Computed values

HfTiNb2Se2Te6 (P1)
functional: r2SCAN+D3(BJ)
enthalpy of formation: -0.8 eV atom⁻¹

La4ZnCd2HgSi4 (C2), at a pressure of 4.5 GPa
functional: r²SCAN
longest Si bond length in the first coordination shell: 2.545 Å
change in cell volume: -5.148 %

NiGe (C2/m), +1.5% equibiaxial strain in (001)
functional: r2SCAN+rVV10
mean density of states in a window of roughly ±0.2 eV centred on EF: 0.371 states/eV per atom
energy relative to the unstrained structure: 4.792 meV/atom
direction-averaged in-plane stress σip (positive for tension): 3.953 GPa

NaLiV2Se3S (C2/m), +1.5% equibiaxial strain in (001)
functional: evGW0@r2SCAN
computed direct gap Eg,dir: 1.050 eV

YGa3 (Pm-3m), -3% biaxial strain in the (001) plane, other dimensions held
functional: r²SCAN
mean density of states in a window of roughly ±0.2 eV centred on EF: 0.388 states/eV per atom
energy relative to the unstrained structure: 23.49 meV/atom
direction-averaged in-plane stress σip (positive for tension): -6.742 GPa

Ca2ZrPbO6 (P2_1/c)
functional: PBEsol
enthalpy of formation: -2.6 eV atom⁻¹

CsCl-type CsBr (Pm-3m), -2.4% biaxial strain in the (110) plane
functional: evGW0@r2SCAN
computed electronic band gap: 7.3 eV
experiment: unstrained CsBr (Pm-3m): band gap = 7.3 eV

In6GaAs6Sb (R3m), in the In6GaP6Sb lattice
functional: PBEsol
computed electronic band gap: 0.0 eV